Simulation summary

We ran DFT (PBEsol) on NbFeAs (F-43m) and found that its volume is 15 Å³/atom.
We ran AM05 on fcc palladium (at 6 gigapascals) and found that its volume is 14 Å³/atom. When Pd (Fm-3m) at ambient pressure is measured, the volume is 14.71 Å³/atom (diffraction).
We ran DFT (PBE) on TaZrC₂ (P4/mmm) and found that its volume is 12 Å³/atom.
We ran DFT (PBE) on rocksalt zirconium mononitride (Fm3̄m) (under biaxial strain of +3.6% in the (001) plane) and found that its volume is 13 Å³/atom. Experiment gives unstrained ZrN (Fm-3m) a volume of 11.99 Å³/atom (diffraction).
When β-Sn (I41/amd) (+0.8% biaxial strain in the (001) plane) is calculated with WC, the volume is 28 Å³/atom. As measured, unstrained Sn (I41/amd) has a volume of 27.05 Å³/atom (diffraction).
We ran DFT (PBEsol) on rutile germanium oxide (under biaxial strain of -1.5% in the (001) plane) and found that its volume is 9 Å³/atom. Experiment gives unstrained GeO2 (P42/mnm) a volume of 9.26 Å³/atom (diffraction).
When Al₂IrLi (Fm3̄m) is calculated with BLYP, the volume is 14 Å³/atom. When it is measured, the volume is 13.54 Å³/atom (diffraction).
We ran DFT (PBEsol) on CaSrO₂ (P4/mmm) and found that its volume is 15 Å³/atom.
When ZrPt2Si2 (I4/mmm) is calculated with DFT (PBEsol), the volume is 16 Å³/atom.
We ran DFT (PBEsol) on MoP (molybdenum phosphide) (I4₁md) and found that its volume is 14 Å³/atom. Experiment gives MoP (P-6m2) a volume of 14.35 Å³/atom (diffraction).
We ran PET-OMat-S (machine-learned potential) on Hf2Ge (I4/mcm) and found that its volume is 19 Å³/atom.
When Zn2STe (R3m) (+2.25% biaxial strain in the (0001) plane) is calculated with MACE-MPA-0+D3(BJ) (machine-learned potential), the volume is 24 Å³/atom.
When AlInSi (F4̄3m) is calculated with PBEsol+D3(BJ), the volume is 21 Å³/atom.
We ran PET-OMAD-S (machine-learned potential) on GaAl₃N₄ (P4̄m2) and found that its volume is 11 Å³/atom.
We ran DFT (PBE) on In₂AlP₂As (I4̄m2) and found that its volume is 25 Å³/atom.
We ran DFT (PBEsol) on MoH2 (Fm-3m) and found that its volume is 7 Å³/atom.
When delta-SnAu (under biaxial strain of +1.6% in the (112̄0) plane) is calculated with DFT (PBE), the volume is 24 Å³/atom. Measurements on unstrained SnAu (P63/mmc) find a volume of 22.35 Å³/atom (diffraction).
We ran DFT (PBEsol) on ZnBeS₂ (R3m) and found that its volume is 17 Å³/atom.
We ran WC on L12 LaSn3 (Pm-3m) and found that its volume is 27 Å³/atom. As measured, it has a volume of 27.34 Å³/atom (diffraction).
When TiHfSi (R3m) is calculated with PET-OMat-S (machine-learned potential), the volume is 19 Å³/atom.
When rocksalt titanium mononitride (-2% axial strain in the [111] direction) is calculated with GFN1-xTB (tight binding), the volume is 9 Å³/atom. Measurements on unstrained TiN (Fm-3m) find a volume of 9.49 Å³/atom (diffraction).
We ran DFT (PBE) on rocksalt table salt (Fm3̄m) and found that its volume is 23 Å³/atom. Experimentally, it has a volume of 22.43 Å³/atom (298 K, diffraction).
We ran DFT (PBEsol) on NaTlSe2 (R-3m) and found that its volume is 25 Å³/atom.
When zincblende zinc(II) sulfide is calculated with Stillinger-Weber (force field), the volume is 20 Å³/atom. In experiments on it, the volume is 19.84 Å³/atom (diffraction).
When wurtzite silicon carbide (at 2 gigapascals) is calculated with r2SCAN meta-GGA, the volume is 10 Å³/atom. Experimentally, SiC (P63mc) at ambient pressure has a volume of 10.34 Å³/atom (diffraction).
We ran DFT (PBEsol) on rocksalt barium selenide (at 2 gigapascals) and found that its volume is 34 Å³/atom. When BaSe (Fm-3m) at ambient pressure is measured, the volume is 35.94 Å³/atom (diffraction).
When chalcopyrite lithium aluminum telluride is calculated with DFT-LDA, the volume is 28 Å³/atom.
When rocksalt tantalum monocarbide (at 6 gigapascals) is calculated with revTPSS, the volume is 11 Å³/atom. Experimentally, TaC (Fm-3m) at ambient pressure has a volume of 11.04 Å³/atom (diffraction).
When WTa (P4/nmm) (4:4 superlattice) is calculated with SevenNet-0 (machine-learned potential), the volume is 17 Å³/atom.
We ran DFT (PBEsol) on CdCaC₂O₆ (R3̄) and found that its volume is 12 Å³/atom.
When KTaO3 (Pm-3m) (-4.5% uniaxial strain along [001]) is calculated with PET-OMAD-S (machine-learned potential), the volume is 12 Å³/atom. Experiment gives unstrained KTaO3 (Pm-3m) a volume of 12.69 Å³/atom (298 K, diffraction).
When wurtzite cadmium(II) sulfide (P6₃mc) (at 4 gigapascals) is calculated with Stillinger-Weber (force field), the volume is 23 Å³/atom. Experiment gives CdS (P63mc) at ambient pressure a volume of 25.12 Å³/atom (diffraction).